Computed values

formula, space group, case, functional, result, measured
RuNbN₂, P6̄m2, -, r²SCAN, "resistivity times mean free path, ρλ (in the basal plane) 9.007 10⁻¹⁶ Ω m²; resistivity times mean free path, ρλ (along c) 6.102 10⁻¹⁶ Ω m²", -
C, Fd-3m, +0.8% uniaxial strain along [001], PBE, hole mass (harmonic mean over directions) 0.344 m_e, "unstrained C (diamond, Fd-3m): hole mass 0.75 m_e (298 K)"
6H-SiC, P63mc, -, PET-OMAD-S+D3(BJ) (machine-learned potential), volume 10.2 Å³/atom, "volume 10.36 Å³/atom (6-layer polytype, diffraction)"
B2 MgAg, -, -, PBE, "density of states within about 0.2 eV of the Fermi level 0.286 states/eV per atom; mean Fermi velocity 12.87 10⁵ m/s; Drude plasma energy (mean over directions) 8.512 eV; resistivity times mean free path, ρλ (mean over directions) 9.126 10⁻¹⁶ Ω m²", -
TiWN₂, P6̄m2, -, r²SCAN, formation energy -1.16 eV/atom, -
L12 Ni₃Ge, -, +2.4% uniaxial strain along [111], PBEsol, lattice constant a 3.540 Å; density 9.318 g/cm³; mean distance to the nearest neighbour 2.478 Å; shortest distance from Ge to its first shell of neighbours 2.478 Å; longest distance from Ge to its first shell of neighbours 2.528 Å; mean transverse strain -0.590 %, "unstrained Ni3Ge (Pm-3m): a = 3.574 Å (polycrystal, powder X-ray diffraction)"
MoNbAlC, P-6m2, -, SevenNet-l3i5 (machine-learned potential), formation energy -0.36 eV/atom, -
LiI, Fm-3m, +1.5% biaxial strain in the (001) plane, PBEsol, "energy relative to the unstrained cell 1.482 meV/atom; mean in-plane stress, positive in tension 0.647 GPa", -